First-principles data

We ran DFT-PBE on the (010) surface of Cd2ZnS2Se (space group Imm2) (6.1 Å film) and found that its EA is 3.82 eV.
We ran vdW-DF on a 2D form of MoWS2Se2 (space group Pm) (1 layer) (remark: doubtful) and found that its EA is 4.30 eV.
We ran r2SCAN+D3(BJ) on a 2D form of ordered MoS0.5Se1.5 (space group Pmn21) (2 layers) (remark: doubtful) and found that its EA is 4.50 eV.
When α-gallium nitride(10-10) surface (13.8 Å film) is calculated with DFT-PBEsol, the EA is 4.13 eV. Experimentally, it has an electron affinity of 4.06 eV ((10-10) face, scanning tunnelling spectroscopy in vacuum).
When scandium oxide(0001) surface (space group R-3c) (4.7 Å film) is calculated with DFT-PBEsol, the EA is 1.48 eV.
We ran HSE06@PBE on a 2D form of BiSbSeTe2 (space group C2/m) (3 layers) and found that its EA is 4.39 eV.
We ran PBE+D3(BJ) on a 2D form of BiSb3Se4Te2 (space group Pm) (2 layers) and found that its EA is 4.67 eV.
When AuRbO2(100) surface (space group Cmcm) (11.8 Å film) is calculated with DFT-PBEsol, the EA is 2.76 eV.
We ran HSE06@PBE on wurtzite zinc sulfide(10-10) surface (space group P63mc) (16.4 Å film) and found that its EA is 3.31 eV. In experiments on ZnS (cubic, F-43m), the electron affinity is 3.9 eV (298 K).
When a 2D form of ordered GaTe0.5Se0.5 (space group R3m) (2 layers) is calculated with PBE+D3(BJ) (remark: doubtful), the EA is 4.55 eV.
When the (001) surface of NaLuO2 (space group I41/amd) (10.1 Å film) is calculated with vdW-DF-C09, the EA is 1.10 eV.
We ran DFT (LDA) on a 2D form of ordered InSe0.5S0.5 (space group R3m) (3 layers) (remark: doubtful) and found that its EA is 5.02 eV.
We ran DFT-PBE on GaPSe4(100) surface (space group I-4) (9.0 Å film) and found that its EA is 4.58 eV.
We ran LDA+U on the (001) surface of karrooite (MgTi2O5) (space group Cmcm) (15.0 Å film) and found that its EA is 3.62 eV.
When a 2D form of GeSb2Se4 (space group R3m) (1 layer) is calculated with r2SCAN+rVV10 (remark: doubtful), the EA is 4.71 eV.
We ran PBE+D3(BJ) on a 2D form of antimony telluride (space group Pnma) (2 layers) and found that its EA is 4.07 eV.
We ran SCAN on MgGeO2(001) surface (space group Pnma) (10.1 Å film) and found that its EA is 3.59 eV.
When a (010) slab of ferroselite (iron diselenide) (11.6 Å film) is calculated with HSEsol (remark: doubtful), the EA is 4.69 eV.
When the (110) surface of Ge2N2O (space group Cmc21) (19.7 Å film) is calculated with HSE06@PBE, the EA is 4.10 eV.
When PbMgS2(010) surface (space group Pmmn) (17.1 Å film) is calculated with r2SCAN+rVV10, the EA is 3.00 eV.
We ran rev-vdW-DF2 on a 2D form of boron arsenide (space group P63/mmc) (3 layers) and found that its EA is 5.08 eV.
We ran PBE+D3 on ordered Ga0.2Al0.8As(100) surface (space group I-4) (18.0 Å film) and found that its EA is 4.29 eV.
When ordered Cs0.5Rb0.5O(100) surface (space group Imm2) (10.5 Å film) is calculated with DFT-PBEsol, the EA is 1.07 eV.
We ran DFT-r2SCAN on HgCdMgTe3(010) surface (space group Imm2) (6.9 Å film) and found that its EA is 3.79 eV.
We ran DFT-PBEsol on AlIn2NP2(11-20) surface (space group P3m1) (3.8 Å film) and found that its EA is 3.80 eV.
When Ga3As2Sb(11-20) surface (space group P3m1) (4.1 Å film) is calculated with RPBE, the EA is 3.51 eV.
When the (0001) surface of alpha-quartz SiO2 (space group P3221) (10.9 Å film) is calculated with HSE06@PBE, the EA is 3.96 eV. In experiments on SiO2 (amorphous), the electron affinity is 0.9 eV (298 K).
We ran DFT-PBEsol on Sn2GeSiO8(010) surface (space group Cmm2) (9.6 Å film) and found that its EA is 6.41 eV.
When a 2D form of MoSeTe (space group Cm) (2 layers) is calculated with vdW-DF-C09 (remark: doubtful), the EA is 4.27 eV.
We ran PBE0@PBE on ordered Ge0.5Si0.5O2(110) surface (space group C2221) (15.0 Å film) and found that its EA is 3.11 eV.
We ran HSE06@PBE on Mg2PCl(11-20) surface (space group P3m1) (11.9 Å film) and found that its EA is 3.18 eV.
When a sheet of alpha-HgI2 (space group P42/nmc) (1 layer) is calculated with PBE+D3(BJ), the EA is 4.21 eV.